First-principles data

At the HSE12s level, a chlorine atom occupying a carbon lattice site (Cl_{C}) (site 3 of 4) in rhombohedral Nb₂Ta₅C₇ in R3̄m (x_Cl = 14.3%) shows a density of states within about 0.4 eV of the Fermi energy of 0.241 states/eV per atom. At the HSE12s level, a neutral Ag vacancy in Hf2ZrAgN in P4/mmm (30-atom cell) shows a density of states within about 0.4 eV of the Fermi energy of 0.624 states/eV per atom. At the GGA-PBEsol level, Pb substituting for Al (next to 11 Al, 2 Cu, 1 Ir and 1 Ru) in RuIrCu2Al8 in C222 (1 in 24) shows a density of states within about 0.4 eV of the Fermi energy of 0.391 states/eV per atom. According to GGA-PBEsol, a phosphorus atom occupying a bismuth lattice site (P_{Bi}) (site 2 of 2) in tetragonal Bi₅Ba₈Te in I4̄ (1 of 10 replaced) has a density of states within about 0.4 eV of the Fermi energy of 0.656 states/eV per atom. According to rev-vdW-DF2, an isolated sheet of PtSnTaS₆ has a density of states within about 0.4 eV of the Fermi energy of 0.305 states/eV per atom. According to GGA-PBEsol, orthorhombic SnAl₂Zn₃Zr₂ in F222 has a density of states within about 0.4 eV of the Fermi energy of 0.258 states/eV per atom. At the r²SCAN level, a neutral rhodium-site vacancy (V_{Rh}) (site 2 of 3) in tetragonal Ga₃ZnRh₄La₂ in P4̄m2 (periodic cell with 30 atoms) shows a density of states within about 0.4 eV of the Fermi energy of 0.529 states/eV per atom. At the r²SCAN level, a neutral Nb vacancy (next to 4 C and 2 N) in Ti2Nb2CN3 in P4mm (32-atom cell) shows a density of states within about 0.4 eV of the Fermi energy of 0.413 states/eV per atom. According to r²SCAN, a chlorine atom occupying a sulfur lattice site (Cl_{S}) (4-fold site) in hexagonal trivanadium tetrasulfide in P6₃/m (x_Cl = 12.5%) has a density of states within about 0.4 eV of the Fermi energy of 0.394 states/eV per atom. At the GGA-PBEsol level, a neutral B interstitial in EuRu2P2 in I4/mmm (25-atom cell) shows a density of states within about 0.4 eV of the Fermi energy of 1.173 states/eV per atom, a spin polarization P close to the Fermi level of 70.76 %, a total spin magnetic moment of the cell of 33.72 μ_B and a largest on-site spin moment of 6.696 μ_B. Experiment gives Fe3Si (Fm-3m) an ordered moment of 1.2 μB (for Fe). At the WC level, cubic triiron silicide in Fm3̄m shows a density of states within about 0.4 eV of the Fermi energy of 0.938 states/eV per atom, a spin polarization P close to the Fermi level of 25.68 % and a largest on-site spin moment of 2.367 μ_B. According to HSE, a cesium atom occupying a barium lattice site (Cs_{Ba}) in triclinic Bi₃PtBa in P1 (1 of 6 replaced) has a density of states within about 0.4 eV of the Fermi energy of 0.417 states/eV per atom. At the HSE level, orthorhombic Al₃Mo₄SiGe₄ in Imm2 shows a density of states within about 0.4 eV of the Fermi energy of 0.414 states/eV per atom. At the HISS level, a neutral yttrium-site vacancy (V_{Y}) (next to 3 Pt and 3 Se) in rhombohedral Pt₃Y₈PSe₄ in R3̄m (periodic cell with 32 atoms) shows a density of states within about 0.4 eV of the Fermi energy of 0.447 states/eV per atom. According to r²SCAN, a gallium atom occupying a tin lattice site (Ga_{Sn}) in monoclinic SnGe₅ in P2₁/m (1 of 8 replaced) has a density of states within about 0.4 eV of the Fermi energy of 0.105 states/eV per atom. At the r²SCAN level, monoclinic CuAu₃Pd₂ in C2/m shows a density of states within about 0.4 eV of the Fermi energy of 0.409 states/eV per atom. At the rev-vdW-DF2 level, a neutral platinum self-interstitial (Ptᵢ) in rhombohedral In₄Pt₃ in R3̄m (periodic cell with 28 atoms) shows a density of states within about 0.4 eV of the Fermi energy of 0.418 states/eV per atom. According to GGA-PBEsol, a zinc atom occupying an arsenic lattice site (Zn_{As}) in orthorhombic CoSc₂As in Amm2 (1 of 6 replaced) has a density of states within about 0.4 eV of the Fermi energy of 0.697 states/eV per atom. According to GGA-PBEsol, a cadmium atom occupying a silicon lattice site (Cd_{Si}) in tetragonal dizirconium silicide in I4/mcm (x_Cd = 25%) has a density of states within about 0.4 eV of the Fermi energy of 0.772 states/eV per atom. According to DFT-LDA, Hf4IrAuSi4 in P4/m has a density of states within about 0.4 eV of the Fermi energy of 0.416 states/eV per atom. According to r²SCAN, a phosphorus atom occupying a tellurium lattice site (P_{Te}) (site 1 of 2) in monoclinic ZnY₆Te₃S₂ in C2/m (1 of 9 replaced) has a density of states within about 0.4 eV of the Fermi energy of 0.381 states/eV per atom. According to r2SCAN+rVV10, a gold atom occupying a copper lattice site (Au_{Cu}) (site 1 of 2) in hexagonal Cu₃Co₁₁ in P6̄m2 (x_Au = 16.7%) has a density of states within about 0.4 eV of the Fermi energy of 0.752 states/eV per atom, a spin polarization P close to the Fermi level of -64.21 %, a total spin magnetic moment of the cell of 39.13 μ_B and a largest on-site spin moment of 1.938 μ_B. At the r2SCAN+D3(BJ) level, a neutral tellurium-on-antimony antisite (Te_{Sb}) (site 3 of 3) in monoclinic Sb₃AsTe₃ in C2/m (periodic cell with 42 atoms) shows a density of states within about 0.4 eV of the Fermi energy of 0.234 states/eV per atom. At the r2SCAN+SOC level, a silver atom occupying an indium lattice site (Ag_{In}) in tetragonal BiIn₂Ti₅ in I4/mmm (1 of 8 replaced) shows a density of states within about 0.4 eV of the Fermi energy of 0.944 states/eV per atom.